Task: estimate the r2SCAN+rVV10 result for Na5Ir8B8 (space group I4/mmm).
Answer: crystal density 8.33 g/cm³, cohesive energy 5.80 eV per atom and total DOS at the Fermi energy 0.285 per eV per atom

Task: estimate the r²SCAN result for AlB2-type TiB2 (space group P6/mmm).
Answer: rigidity modulus 268 GPa and E 599 GPa
Experiment gives it a shear modulus of 262.6 GPa (single crystal, 300 K, rectangular parallelepiped resonance) and a Young's modulus of 551 GPa (hexagonal, ceramic, hot pressed).

Task: estimate the r²SCAN result for the (101) facet of BiAlO3 (space group Pcca, orthorhombic).
Answer: surface energy γ 0.60 J/m^2

Task: estimate the HSE result for TlCrS2 (space group R-3m, rhombohedral).
Answer: calculated bandgap 0.23 eV

Task: estimate the r2SCAN+rVV10 result for MgBe2S3 (space group Cmc2_1, orthorhombic).
Answer: calculated bandgap 4.44 eV

Q: What does r²SCAN give for HfZr2N2Te (space group P6_3/mmc, hexagonal)?
A: The magnetic moment is 0.00 μB/atom.

Q: What does r²SCAN give for Hf32Pb16O (space group I-42m, tetragonal) (spin-unpolarized)?
A: The crystal density is 13.86 g/cm³, the cohesive energy is 5.37 eV per atom and the total DOS at the Fermi energy is 0.38 per eV per atom.

Task: estimate the the study of adsorption in HSE06+D4 (starting from r2SCAN's structures) result for the (001) surface of BaAcSiO3N (space group Pnma) (remark: at this coverage).
Answer: HSE06+D4 adsorption energy of hydrogen 0.41 eV

Task: estimate the r²SCAN result for Ni5Rh2Ga (space group P4/mmm) (face: (1 1 2), element: Rh).
Answer: surface energy γ of the (112) face with its energetically favored termination 1.83 J/m^2, Φ_(112) (most stable termination) 4.82 eV and Rh fraction of the (112) surface in top view 25 %

Q: What does HSE06 with spin-orbit coupling give for HgBe2Te3 (space group Imm2, orthorhombic)?
A: The calculated bandgap is 1.68 eV.

Q: What does r²SCAN give for Ta3Ir12As2 (space group C222)?
A: The B0 is 298 GPa.

Q: What does r²SCAN give for V3AuC2 (space group P2/m, monoclinic)?
A: The magnetic moment is 0.00 μB/atom.

Task: estimate the r²SCAN result for Sr5CaIr4O18 (space group P1, triclinic).
Answer: crystal density 6.30 g/cm³, decomposition energy (negative if stable) 27 meV per atom and cohesive energy 5.11 eV per atom

Q: What does RPBE give for the (001) facet of Ba3Pb2O3 (space group P4/nmm, tetragonal) (remark: relaxed again to a volume 8% larger than its try's)?
A: The H adsorption energy (RPBE) is 0.56 eV.

Q: What does r²SCAN give for Dy7As3Se6 (space group P-31m, trigonal)?
A: The B0 is 55 GPa.

Task: estimate the r²SCAN result for Rb2Sc6S9 (space group P-31m, trigonal).
Answer: rigidity modulus 31 GPa and E 79 GPa